monoclinic aluminum orthoniobate, (110) slab, film 7.2 angstroms in thickness by HSE06 -> computed smallest direct gap 5.424 eV
A15 V3Al, substitutional Mn on the Al site (Mn(Al)), 1/8 substitution by SCAN+rVV10 -> electronic density of states near the Fermi level (within about 0.4 eV) 1.268 states/eV per atom, DOS spin polarization near E_F -3.62 %, net μ_spin per cell 5.267 μB, largest local spin magnetic moment μ_spin 1.167 μB
cubic MgLa2Al (No. 225), (110) slab, film 10.8 angstroms in thickness by r2SCAN -> computed electronic band gap 0.00 eV
monoclinic Ti2Mo3Si4 (No. 14), substitutional Bi on the Si site (Bi(Si)) (next to 4 Mo, 1 Si and 4 Ti), 1/16 substitution by HISS -> electronic density of states near the Fermi level (within about 0.4 eV) 0.427 states/eV per atom
tetragonal Sr8BiSb5 (No. 82), neutral Sr monovacancy (V(Sr)) (site 2 of 2), periodic cell with 28 atoms by HSE06 -> electronic density of states near the Fermi level (within about 0.4 eV) 0.657 states/eV per atom
orthorhombic Y4PtAl3 (No. 25), neutral antisite Al on the Pt sublattice (Al(Pt)), 32-atom cell, chemical potentials of the pure elements by r2SCAN+SOC (remark: doubtful: it includes the strain energy of another functional's geometry) -> defect formation enthalpy ΔH_f 1.83 eV
triclinic Ge6STe5 (No. 1), substitutional As on the Te site (As(Te)) (site 4 of 5), 1/10 substitution by PBEsol -> substitution energy E_sub 0.50 eV
orthorhombic SrBiAs (No. 63), (001) slab, film 8.7 angstroms in thickness by HSE12 (remark: doubtful: it includes the strain energy of another functional's geometry) -> surface energy per unit area 0.27 J/m²
cubic monostrontium ruthenate (No. 221) by r2SCAN-L -> volume 12.4 Å^3/atom; vs lab value: SrRuO3 (Pnma): volume 12.08 Å³/atom (diffraction)
trigonal CoAu3Al6 (No. 156), neutral antisite Co on the Au sublattice (Co(Au)) (next to 7 Al), 40-atom cell, chemical potentials of the pure elements by optB86b-vdW (remark: doubtful: it includes the strain energy of another functional's geometry) -> defect formation enthalpy ΔH_f -0.96 eV
davemaoite (monocalcium silicate) (No. 221), substitutional W on the Si site (W(Si)), 1/8 substitution by HSE06 (remark: doubtful: differences from other cells or methods may come from unequal k-meshes, smearings or other settings) -> largest local spin magnetic moment μ_spin 1.464 μB
Fe3Ge (Pm-3m), Sc substituting for Fe, 1 in 24 by r2SCAN -> lattice constant a 3.691 angstrom, average bond length at the dopant site (12 nearest neighbors) 2.697 angstrom, ΔV/V (per-atom volumes) 2.031 %
tetragonal YZrBi (No. 139), (100) slab, film 8.5 angstroms in thickness by mBEEF -> electronic density of states near the Fermi level (within about 0.2 eV) 1.338 states/eV per atom
rhombohedral Pt2CuZn (No. 166), neutral Pt monovacancy (V(Pt)), 36-atom cell, chemical potentials of the pure elements by r2SCAN+SOC (remark: doubtful: it includes the strain energy of another functional's geometry) -> defect formation enthalpy ΔH_f 1.53 eV
tetragonal BaCoRhGe2 (No. 119), (100) slab, film 8.1 angstroms in thickness by PBEsol -> electronic density of states near the Fermi level (within about 0.2 eV) 0.626 states/eV per atom
orthorhombic TaMoS4 (No. 51), nanosheet, 1L by HSE06+D3(BJ) -> electronic density of states near the Fermi level (within about 0.2 eV) 0.264 states/eV per atom
trigonal La3AgAl3Ge2 (No. 157) by r2SCAN+SOC -> electronic density of states near the Fermi level (within about 0.4 eV) 0.429 states/eV per atom
hexagonal Ta2CN (No. 187), (11-20) slab, film 7.4 angstroms in thickness by HSE06 -> electronic density of states near the Fermi level (within about 0.2 eV) 0.409 states/eV per atom
trigonal CsLiZrF6 (No. 149), (11-20) slab, film 8.2 angstroms in thickness by PBEsol -> E_vac − E_CBM 2.46 eV
tetragonal Ti9ZnIn2 (No. 123), neutral Ti monovacancy (V(Ti)) (site 2 of 4), periodic cell with 24 atoms by HSEsol -> electronic density of states near the Fermi level (within about 0.4 eV) 0.883 states/eV per atom
tetragonal SrLa2Ag (No. 99), substitutional Y on the Sr site (Y(Sr)), 1/8 substitution by BEEF-vdW (remark: doubtful: it includes the strain energy of another functional's geometry) -> substitution energy E_sub 0.25 eV
hexagonal ZrCu3 (No. 194), (0001) slab, film 10.4 angstroms in thickness by HSE06 -> computed electronic band gap 0.00 eV
tetragonal Ca2PdIn (No. 123), (110) slab, film 7.4 angstroms in thickness by LDA (remark: doubtful: it includes the strain energy of another functional's geometry) -> surface energy per unit area 0.91 J/m²
LaYSbO2 (I4mm), neutral La-on-Y antisite, 25-atom cell, from the pure elements by rev-vdW-DF2 (remark: doubtful: it includes the strain energy of another functional's geometry) -> defect formation enthalpy ΔH_f 0.23 eV